Task: estimate the BEEF-vdW result for Ti incorporated on the Cu sublattice in L10 AuCu (space group P4/mmm) (1 out of 16).
Answer: electronic density of states near the Fermi level (within about 0.4 eV) 0.360 states/eV per atom

Task: estimate the MACE-MPA-0 (machine-learned potential) result for Ca3GaIn (space group Cmcm).
Answer: bulk modulus K 26 GPa

Q: What does r²SCAN give for Mo incorporated on the Ti sublattice (3-fold site) in C5Hf4Ti4 (space group R3m) (doped with 6.25% molybdenum) (remark: doubtful: the average over energy may be far from the value at the Fermi level itself, and can even change the other way)?
A: The electronic density of states near the Fermi level (within about 0.4 eV) is 0.399 states/eV per atom.

Task: estimate the r²SCAN result for CoCu6Ni(11-20) (space group R3m) (5.0 Å slab).
Answer: work function Φ 4.40 eV

Q: What does r2SCAN+rVV10 give for trirutile-type F6GeLi2(001) (8.8 Å slab)?
A: The surface formation energy is 0.46 J/m^2.

Task: estimate the GGA-PBEsol result for Pb incorporated on the Ge sublattice (6-fold site) in Al6Ge5 (space group R-3c) (1 out of 20).
Answer: ΔE_sub 0.89 eV

Q: What does vdW-DF-cx give for AgInSr(10-10) (space group P-62m) (20.2 Å slab)?
A: The work function Φ is 1.85 eV.

Task: estimate the r²SCAN result for clinopyroxene CaFeGe2O6(001) (10.4 Å slab).
Answer: net spin moment 0.40 μB/atom

Task: estimate the vdW-DF result for MgO(11-20) (space group P63mc) (8.1 Å slab).
Answer: VBM depth below vacuum 5.40 eV
Measurements on MgO (Fm-3m) find an ionisation energy of 6.7 eV (MIES).

Task: estimate the GGA-PBEsol result for D03 Mg3Tb.
Answer: mean atomic volume 24.0 Å^3/atom
Measurements on it find a volume of 24.27 Å³/atom (diffraction).

Task: estimate the HSE result for AuPdSb2(10-10) (space group P-3m1) (11.1 Å slab) (remark: doubtful: it includes the strain energy of another functional's geometry).
Answer: surface formation energy 0.54 J/m^2

Task: estimate the r2SCAN+rVV10 result for Al substituting for Zn in MgZnS2 (space group Pmn21) (1 in 16) (remark: doubtful).
Answer: total spin moment per cell 0.250 Bohr magnetons and largest local spin magnetic moment μ_spin 0.021 Bohr magnetons